Computed values

compound & symmetry & system & functional & result & lab value \\
\hline
MoSiC2 & P63mc & +2% biaxial strain in the (0001) plane & DFT-PBE & energy difference ΔE with respect to the unstrained lattice 12.38 meV atom⁻¹; mean in-plane normal stress in the tension-positive convention 8.268 GPa & - \\
FeNi2 & Cmmm & - & AM05 & net magnetization 1.32 μB/atom & FeNi2 (alloy, Fm-3m): saturation moment per atom = 1.444 μB (2 K, SQUID) \\
NbHf2C2N & I4mm, No. 107 & - & DFT-PBE & average DOS within approximately ±0.2 eV of the Fermi level 0.293 states/eV per atom; Drude plasma energy ħω_p averaged over directions 5.733 eV; intraband plasma energy for polarisation parallel to the basal plane 6.456 eV; unscreened plasma frequency along c 3.903 eV; product of resistivity and electron mean free path, averaged over directions 11.04 10⁻¹⁶ Ω m²; ρλ perpendicular to the c-axis 9.068 10⁻¹⁶ Ω m² & - \\
Al4Te2SeS & P3m1 & - & PBE+D3(BJ) & average electron effective mass 0.44 mₑ & - \\
cadmium indium selenide & Ama2, No. 40 & - & MACE-MPA-0 (machine-learned potential) & energy relative to the ordered I-42m structure 10.98 meV atom⁻¹ & - \\
rutile ruthenia & - & +1% axial strain along [001] at fixed cross-section & GFN1-xTB (tight binding) & energy difference ΔE with respect to the unstrained lattice 1.017 meV atom⁻¹; stress along the uniaxial loading direction (positive for tension) 3.192 GPa & - \\
Nb2TaN3 & Immm, No. 71 & - & DFT-PBEsol & a-axis length 3.097 Å; lattice parameter b 4.377 Å; c lattice constant 9.307 Å; density 10.76 g/cm^3; average nearest-neighbor distance ⟨d_NN⟩ 2.168 Å & - \\
ZrSnSi8C10 & R3m & - & PET-MAD-S 1.6 (machine-learned potential) & formation energy from the elements -0.09 eV per atom & - \\